First-principles data

Crystal  Space group  Case  Functional  Remark  Cell volume per atom [Å³/atom]  expt.
Ag2HgGeSOTe2  P1  -0.5% biaxial strain in the (001) plane  optPBE-vdW  -  25.0  -
A15 Nb3In  -  +0.75% uniaxial strain along [110]  DFT-PBEsol  -  18.1  unstrained Nb3In (Pm-3n): volume = 18.64 Å³/atom (diffraction)
UCoP2  P4/nmm  -  DFT (LDA)  doubtful  14.7  -
Co3PtCu  R3m  at 7.5 GPa  EAM (force field)  -  11.6  -
CaSnO3  P4/mbm  -  DFT-PBEsol  -  12.6  CaSnO3 (Pm-3m): volume = 10.97 Å³/atom (diffraction)
Hf3MoC3N  Amm2  -  DFT-PBEsol  -  11.5  -
Zr6RuRh  I4/mmm  -  PET-OMat-S (machine-learned potential)  -  20.3  -
TiZr3S6Se2  R-3m  -  r2SCANh  -  23.4  -
CuGaSi2O6  R3  at 5 GPa  DFT-PBEsol  -  8.7  -
Zr5In2Pb  I4/mmm  -  PET-OMat-S (machine-learned potential)  -  22.6  -
Mg2ZnCdSeTe3  Pm  -  DFT-PBEsol  -  30.3  -
Ga2Te5 (digallium pentatelluride)  I4/m  +2% uniaxial strain along [100]  DFT-PBEsol  -  30.6  -